Computed values

Crystal  Space group  System  Method  Result  observed
orthorhombic Cs₂ZnBr₄  Pnma  Cl(Br) defect (site 3 of 3), on 1 of 16 sublattice sites  GGA-PBE  computed maximum bandgap in the neighbourhood of the Fermi energy 3.800 eV; computed energy of the lowest unoccupied state relative to the highest occupied state 3.800 eV  -
monoclinic YScSi₂O₇  C2  -  r2SCAN+rVV10  computed maximum bandgap in the neighbourhood of the Fermi energy 5.274 eV; computed energy of the lowest unoccupied state relative to the highest occupied state 5.274 eV  -
trigonal ordered WS₀.₅Se₁.₅  P3m1  V(S) (q = 0) defect, 24 atoms/cell  HSE  computed maximum bandgap in the neighbourhood of the Fermi energy 0.891 eV; computed energy of the lowest unoccupied state relative to the highest occupied state 0.891 eV  -
rhombohedral ordered Sc₀.₅Ga₀.₅N  R-3m  V(Ga) (q = 0) defect, 28 atoms/cell  HSE  computed maximum bandgap in the neighbourhood of the Fermi energy 2.264 eV; computed energy of the lowest unoccupied state relative to the highest occupied state 0.000 eV; maximum spin magnetic moment on a single atom 0.342 Bohr magnetons  -
orthorhombic HfSiC₂  Cmc2₁  ε_biaxial = +1.5%, strain plane (10-10) in the ordered-cell basis  GGA-PBEsol  computed maximum bandgap in the neighbourhood of the Fermi energy 0.927 eV; computed energy of the lowest unoccupied state relative to the highest occupied state 0.927 eV  -
Ga3AlN4  Pm  In substituting for Ga (site 2 of 3), 1 in 12  PBE0@PBE  computed maximum bandgap in the neighbourhood of the Fermi energy 4.119 eV; computed energy of the lowest unoccupied state relative to the highest occupied state 4.119 eV  Al0.25Ga0.75N (alloy): optical gap 4.2 eV (film, nanostructure, 10 K, approximate absorption edge, waveguide layer in GaN quantum dot heterostructure, photoluminescence excitation)
As2SSe2  -  sheet  AM05  computed maximum bandgap in the neighbourhood of the Fermi energy 0.940 eV; computed energy of the lowest unoccupied state relative to the highest occupied state 0.940 eV  -
monoclinic MgHgZn₃S₅  Cm  Hg(Zn) (q = 0) defect (site 1 of 3), 30 atoms/cell  HSE06@PBE  computed maximum bandgap in the neighbourhood of the Fermi energy 1.941 eV; computed energy of the lowest unoccupied state relative to the highest occupied state 1.941 eV  -
MoWS4  P-6m2  N substituting for S (next to 3 Mo), under -1% of biaxial strain in the (0001) plane, 1 in 16  DFT-LDA  computed maximum bandgap in the neighbourhood of the Fermi energy 0.223 eV; computed energy of the lowest unoccupied state relative to the highest occupied state 0.000 eV  undoped MoWS4 (alloy, P63/mmc): band gap 1.4 eV (photoluminescence at ambient conditions)
trigonal ordered CdS₀.₅Se₀.₅  P3m1  V(Se) (q = 0) defect, 36 atoms/cell  HSE  computed maximum bandgap in the neighbourhood of the Fermi energy 2.389 eV; computed energy of the lowest unoccupied state relative to the highest occupied state 2.389 eV  -
orthorhombic ordered Mg₀.₅Zn₀.₅O  Amm2  N(O) defect (next to 2 Mg and 3 Zn), (10-10)-oriented, in-plane biaxial strain of -0.5%, 1 of 16 sites doped  HSE  computed maximum bandgap in the neighbourhood of the Fermi energy 2.390 eV; computed energy of the lowest unoccupied state relative to the highest occupied state 0.000 eV; total spin magnetic moment of the cell 0.998 Bohr magnetons; maximum spin magnetic moment on a single atom 0.293 Bohr magnetons  Mg0.5Zn0.5O (alloy): band gap 4.5 eV (film)
tetragonal KMgAs  P4/nmm  V(As) (q = 0) defect, 24 atoms/cell  vdW-DF  computed maximum bandgap in the neighbourhood of the Fermi energy 0.674 eV; computed energy of the lowest unoccupied state relative to the highest occupied state 0.000 eV  -
rhombohedral MgSiN₂  R-3m  Au(Mg) defect, on 1 of 7 sublattice sites  r²SCAN  computed maximum bandgap in the neighbourhood of the Fermi energy 2.917 eV; computed energy of the lowest unoccupied state relative to the highest occupied state 0.000 eV  undoped MgSiN2 (Pna21): band gap 5.6 eV (X-ray emission and absorption)
LaYO3  P3m1  neutral O vacancy (3-fold site), 30-atom cell  HSE06@PBE  computed maximum bandgap in the neighbourhood of the Fermi energy 3.955 eV; computed energy of the lowest unoccupied state relative to the highest occupied state 1.789 eV  -
rhombohedral InAlPAs  R3m  -  HSE06@PBE  computed maximum bandgap in the neighbourhood of the Fermi energy 1.272 eV; computed energy of the lowest unoccupied state relative to the highest occupied state 1.272 eV  -
cubic CuAg₃Cl₄  P-43m  Zn(Cu) defect, on 1 of 4 sublattice sites  GFN1-xTB (tight binding)  computed maximum bandgap in the neighbourhood of the Fermi energy 1.852 eV; computed energy of the lowest unoccupied state relative to the highest occupied state 0.000 eV  -